{"formula": "Hf2TiWO8", "sg": "Pmmm", "xc": "PBEsol", "average DOS within approximately ±0.4 eV of the Fermi level [states/eV per atom]": 0.363, "spin polarisation of the electronic states near the Fermi level [%]": 21.57, "maximum atom-resolved spin moment [Bohr magnetons]": 0.564}
{"formula": "GeSiP2Cl2", "sg": "Pmm2, #25", "xc": "r2SCAN+rVV10", "calculated band gap [eV]": 0.0}
{"formula": "FePtPdNi", "sg": "Cmmm", "case": "+0.75% biaxial strain in the (001) plane", "xc": "PET-OMat-S (machine-learned potential)", "average volume per atom [A^3/atom]": 14}
{"formula": "NiBiSbTe4", "case": "ultrathin sheet", "xc": "PBE", "E_vac − EF [eV]": 4.4}
{"formula": "Li2TaSbO6", "sg": "R-3, #148", "xc": "HSE06@PBE", "calculated direct band gap [eV]": 5.050}
{"formula": "ordered Al1.5Ga0.5O3", "sg": "R-3, #148", "case": "-2% biaxial strain in the (0001) plane", "xc": "PBEsol", "electron effective mass m* [m₀]": 0.41}
{"formula": "PbGeSb2TeSe4", "sg": "Cm", "xc": "r2SCAN", "average volume per atom [A^3/atom]": 30}
{"formula": "TiZr2Al", "sg": "R-3m", "case": "-0.8% uniaxial strain along [11-20]", "xc": "SevenNet-0 (machine-learned potential)", "average volume per atom [A^3/atom]": 20}
{"formula": "InAlPSb", "sg": "P3m1, #156", "xc": "PBEsol", "crystallographic density Dx [g/cc]": 4.492, "average nearest-neighbor distance [Å]": 2.492, "lattice parameter a [Å]": 4.248, "cell parameter along the c axis [Å]": 6.966, "avg. NN distance at the In site (4 neighbors) [Å]": 2.642}
{"formula": "cubic CsGeI3", "sg": "Pm-3m", "xc": "AM05", "average volume per atom [A^3/atom]": 41, "expt.": "CsGeI3 (R3m): volume 42.79 Å³/atom (293 K, diffraction)"}
{"formula": "InGaCuO4", "sg": "R3m, #160", "case": "+2% uniaxial strain along [0001]", "xc": "PBEsol", "average transverse strain [%]": -0.773}
{"formula": "La4YLuO9", "sg": "Cm", "case": "+1% biaxial strain in the (100) plane, other dimensions held", "xc": "PBEsol", "remark": "doubtful", "hole eff. mass (directional harmonic avg.) [m₀]": 2.835}
{"formula": "ordered Cd0.75Hg0.25S", "sg": "P3m1, #156", "xc": "PBEsol", "crystallographic density Dx [g/cc]": 5.531, "average nearest-neighbor distance [Å]": 2.530, "lattice parameter a [Å]": 4.140, "cell parameter along the c axis [Å]": 13.47, "avg. NN distance at the S site (4 neighbors) [Å]": 2.532}
{"formula": "CuSiSb2", "sg": "P4/mmm", "xc": "r2SCAN", "remark": "doubtful: it includes the strain energy of another functional's geometry", "formation energy per atom [eV/atom]": 0.6}
{"formula": "σ-Ni2P2O7", "sg": "P21/c, #14", "case": "-2% biaxial strain in the (001) plane", "xc": "PET-OMat-S (machine-learned potential)", "remark": "not the ground state", "energy relative to the unstrained structure [meV/atom]": 5.300, "average of the two in-plane principal stresses (tension taken as positive) [GPa]": -4.134}
{"formula": "ZnGePAs", "sg": "P3m1, #156", "xc": "PBE+D3(BJ)", "remark": "doubtful: it includes the strain energy of another functional's geometry", "formation energy per atom [eV/atom]": -0.1}
{"formula": "MgCdHgTe3", "sg": "P3m1", "xc": "PBEsol", "average volume per atom [A^3/atom]": 34}
{"formula": "Lu2Pb2O7", "sg": "Fd-3m, #227", "xc": "PBEsol", "average volume per atom [A^3/atom]": 13}
{"formula": "wurtzite AlN", "case": "+0.8% biaxial strain in the (10-10) plane", "xc": "PBEsol", "lowest q = 0 optical phonon frequency ν_opt (minus sign if imaginary) [cm^-1]": 232.7, "⟨ε∞⟩": 4.588, "expt.": "unstrained AlN (P63mc): electronic permittivity 4.6"}
{"formula": "Sn3GeSi2", "sg": "P3m1, #156", "case": "-0.5% biaxial strain in the (10-10) plane", "xc": "SevenNet-l3i5 (machine-learned potential)", "average volume per atom [A^3/atom]": 28}
{"formula": "MgHgSeTe", "sg": "R3m, #160", "xc": "PBEsol", "calculated band gap [eV]": 0.2}
{"formula": "ordered GaSe0.5S0.5", "sg": "P63mc, #186", "case": "+1% uniaxial strain along [1-100]", "xc": "mBJ", "calculated direct band gap [eV]": 2.167}
{"formula": "RbNaGeAs2", "sg": "Ima2", "case": "on the lattice of KNaGeAs2", "xc": "HSE06@PBE", "calculated band gap [eV]": 1.2}
{"formula": "ordered Zr0.5Hf0.5N", "sg": "P-6m2, #187", "xc": "PBEsol", "remark": "doubtful", "average Fermi velocity [10⁵ m/s]": 4.692}
{"formula": "TiO2", "sg": "Pnma, #62", "case": "+1.5% biaxial strain in the (010) plane", "xc": "MACE-MPA-0 (machine-learned potential)", "remark": "doubtful", "average volume per atom [A^3/atom]": 18, "expt.": "unstrained TiO2 (P42/mnm): volume 10.38 Å³/atom (diffraction)"}
{"formula": "Ti2NBr", "sg": "P-6m2, #187", "case": "+2% biaxial strain in the (0001) plane, other dimensions held", "xc": "r2SCAN", "average DOS within approximately ±0.2 eV of the Fermi level [states/eV per atom]": 0.502, "average Fermi velocity [10⁵ m/s]": 3.079}
{"formula": "rock-salt LiCl", "case": "+2% biaxial strain in the (001) plane", "xc": "PBE", "energy relative to the unstrained structure [meV/atom]": 2.351, "average of the two in-plane principal stresses (tension taken as positive) [GPa]": 1.047}
{"formula": "La3Sc", "sg": "Imm2", "case": "-2.4% uniaxial strain along [010]", "xc": "r2SCAN", "remark": "doubtful: the average over energy may be far from the value at the Fermi level itself, and can even change the other way", "average DOS within approximately ±0.2 eV of the Fermi level [states/eV per atom]": 1.660}
{"formula": "CdZnS2", "sg": "P3m1", "case": "+2% uniaxial strain along [0001]", "xc": "Stillinger-Weber (force field)", "energy relative to the unstrained structure [meV/atom]": 2.769, "uniaxial stress (tension positive) [GPa]": 1.943}
{"formula": "HPbOCl", "sg": "Pnma, #62", "case": "+4.5% shear strain between [001] and [010]", "xc": "LDA", "electron effective mass m* [m₀]": 0.82}
{"formula": "YGa2Al3N6", "sg": "Cm, #8", "xc": "r2SCAN", "hole eff. mass (directional harmonic avg.) [m₀]": 1.386}
{"formula": "Fe5Co3Pt2", "sg": "P4/mmm, #123", "xc": "PBEsol", "calculated band gap [eV]": 0.0}